Cu2CrGaO4 (P-3m1, #164), ↑↑↓ spin order by BLYP => net magnetization 0.12 μ_B/atom
MgHf2Pt4Zn (R-3m, #166), uniaxial strain ∥ [0001]: +1.2% by HSE06 => volume per atom 16.8 Å³ per atom
HgCd4SSe4 (R3m, #160), in the unit cell of HgZn4SSe4 by r²SCAN => hole effective mass (harmonic mean over directions) 0.228 m0
C20H16Br2 (P-1, #2), under an applied pressure of 3 GPa by HSE06+D3 => volume per atom 9.0 Å³ per atom; vs expt.: C20H16Br2 (P-1) at ambient pressure: volume 10.60 Å³/atom (133 K, diffraction)
BaCoF6 (R-3m) by r²SCAN+rVV10 => volume per atom 13.7 Å³ per atom
C2H6Mg (P2_1/c, #14) by r²SCAN+D3(BJ) => calculated band gap E_g 4.14 eV
AlMnNi2C (P4/mmm, #123) by PBEsol => net magnetization 0.03 μ_B/atom
Ag5Cu3 (P2/m), -0.8% biaxial strain in the (001) plane by HISS => mean density of states in a window of roughly ±0.2 eV centred on E_F 0.219 states/eV per atom
PbBi2S4 (R-3m, #166), -3% biaxial strain parallel to (0001) by r²SCAN+rVV10 => length of lattice vector a 3.942 Å, c-axis length 39.65 Å, mass density 7.036 g/cm^3, average nearest-neighbour interatomic distance 2.800 Å, shortest S–neighbor distance in the first coordination shell 2.707 Å, maximum first-shell S–neighbour separation r_max 2.961 Å; vs expt.: unstrained PbBi2S4 (galenobismutite, Pnma): density 7.19 g/cm³ (X-ray density, X-ray cell)
NO2 (P-1, #2), under an applied pressure of 6 GPa by r²SCAN+D3(BJ) (remark: doubtful) => CBM effective mass 2.32 m0
SiH8 (I-4m2), at 1 GPa by evGW@r²SCAN => calculated band gap E_g 11.93 eV
GaLuO3 (R3m), on the lattice of GaInO3 by PBEsol => hole effective mass (harmonic mean over directions) 1.859 m0
AlAgF6 (R-3) by RPA@r²SCAN (remark: doubtful: a missing or small moment may come from starting with too little spin, or none) => heat of formation -2.22 eV atom⁻¹
Cd3ZnSTe3 (R3m, #160) by EV93 => CBM effective mass 0.14 m0
NiPt (Amm2, #38), uniaxial strain ∥ [001]: +0.5% by r²SCAN => maximum first-shell Pt–neighbour separation r_max 2.822 Å, average transverse strain -0.198 %
CGa4F6O (R3m), at 1 GPa by r²SCAN+D3(BJ) => volume per atom 16.6 Å³ per atom
CdZn5S6 (R3, #146), uniaxial strain ∥ [11-20]: +3% by WC => hole effective mass (harmonic mean over directions) 0.434 m0
In2Ge5 (R-3m) by PET-OMat-S (machine-learned potential) => lowest optical-branch frequency at the BZ center (negative for an imaginary mode) 39.54 cm-1
Y2CoMnCSi2 (Cm, #8) by SevenNet-0 (machine-learned potential) => heat of formation -0.70 eV atom⁻¹
Rh5CoAl6 (Cmmm) by PBEsol => mean density of states in a window of roughly ±0.4 eV centred on E_F 0.350 states/eV per atom, G_VRH 108.8 GPa, polycrystalline Young's modulus (Hill) 278.0 GPa, Poisson's ratio (Voigt–Reuss–Hill average) 0.278, longitudinal sound velocity v_l (polycrystalline) 6.683 km/s, S-wave velocity of the polycrystalline material 3.706 km/s
PbHfS3 (R3c, #161) by HSE06 => calculated lowest direct band-gap energy E_dir 2.110 eV, structural energy difference relative to the Pm-3m form -176.3 meV/atom
CsNa2AgO2 (I4/mmm, #139) by LDA => bulk modulus B_0 50 GPa
CrNi5C2N2 (Cm, #8) by CHGNet 0.3.0 (machine-learned potential) => volume per atom 9.0 Å³ per atom
WOBr2I2 (P-1, #2), P-1 site ordering, fraction of unlike pairs = 71% by LDA (remark: doubtful: the gap is so narrow that the bands may be inverted) => CBM effective mass 0.36 m0